Computed values

orthorhombic Ga2AlAs3 (space group Imm2), uniaxially strained by +1.6% along [010] | GW (G0W0@PBE) | theoretical smallest direct gap: 1.333 eV
alpha-GaPO4 (space group P3121) | GGA-PBE | theoretical smallest direct gap: 4.533 eV [lab value: band gap = 7.1 eV]